According to Boltzmann equation in r²SCAN+rVV10, Tb8MgO8Cl10 [P-3m1] (temperature: 300) has a mean lattice thermal conductivity at 300 K by the Boltzmann equation in r2SCAN of 10.57 W/(m K), a mean width of the phonons, as a share of their frequency, at 300 K by the Boltzmann equation in r2SCAN of 1.4 % and a share of the lattice thermal conductivity that is tunnelling between modes at 300 K by the Boltzmann equation in r2SCAN of 1 %.
According to DFT (r2SCAN), Mg2Ti3B2O4 [R-3m] has a net moment of 0.00 μB/atom.
At the r²SCAN+D4 level, Zn2(TeO3)Cl2 [Pccn] (remark: without LO-TO splitting) shows a top optical phonon of 798 cm-1.
At the the Wannier-Mott model (on r²SCAN's masses and permittivity) level, SrCaCdAs2 [Cmc2_1] shows a radius of the exciton by the Wannier-Mott model of 55.2 Å and a binding energy of the exciton by the Wannier-Mott model of 0.014 eV.
At the DFT (r2SCAN) level, CaGa4 [I4/mmm] shows a chroma C* of 2, a lightness L* of 82, a yellowness b* of -2, a least plasma energy over polarisations of 2.93 eV, a plasmonic quality −ε1/ε2 at 555 nm of 0.00 and a reflectance at 555 nm of 61 %.
According to DFT (r2SCAN), BaIrIn4 [Pmma] has a volume of 25.6 Å³/atom. Measurements on BaIrIn4 (Pmma) find a volume of 25.03 Å³/atom (273 K, diffraction).
According to DFT-PBEsol, LaRePdH9 [P-6m2] has a net moment of 0.00 μB/atom.
At the r²SCAN+rVV10 level, ThNI [R-3m] shows an energy of formation of -1.96 eV/atom.